First-principles data

GGA-PBEsol gives Sn2S3Te [#166] an E_f of -0.3 eV/atom.
GGA-PBEsol predicts that a (0001) slab of Pt2Sn3 [#194] (19.5-Å-thick slab) has a specific surface energy of 0.9 J/m^2.
GGA-PBEsol gives a (110) slab of quaternary Heusler VFeCoSi (4.0-Å-thick slab) (remark: doubtful: it includes the strain energy of another functional's geometry) a specific surface energy of 2.6 J/m^2.
GGA-PBEsol predicts that TaS4 [P4/mcc] has a V/N of 18 Å³/atom.
GGA-PBE predicts that SiCO4 [#9] has an E_f of -1.8 eV/atom.
GGA-PBEsol gives a (010) slab of Rb2CaHfSe4 [#12] (10.1-Å-thick slab) a specific surface energy of 0.4 J/m^2.
DFT-LDA predicts that a neutral Ni self-interstitial in NiS [#164] (periodic cell with 36 atoms) has an electronic DOS in a window of about ±0.4 eV centered on the Fermi energy of 0.694 states/eV per atom.
DFT-LDA gives a (100) surface slab of ReCoB (approximately 8 Å thick, with Pt on the outermost Co sites) an electronic DOS in a window of about ±0.2 eV centered on the Fermi energy of 0.700 states/eV per atom.
PBE+D3(BJ) gives TiSnF8 [#65] an E_f of -2.8 eV/atom.
HSE06@PBE predicts that SiO2 [#9] has a calculated direct gap Eg,dir of 7.423 eV. Measurements on SiO2 (P42/mnm) find an optical gap of 8.75 eV (single crystal, 290 K, optical absorption threshold).
GGA-PBE gives CaCO3 [#62] an E_f of -2.3 eV/atom. Measurements on it find a formation enthalpy of -1207 kJ/mol (orthorhombic).
GGA-PBEsol predicts that HfSi2N4 [#6] has a V/N of 12 Å³/atom.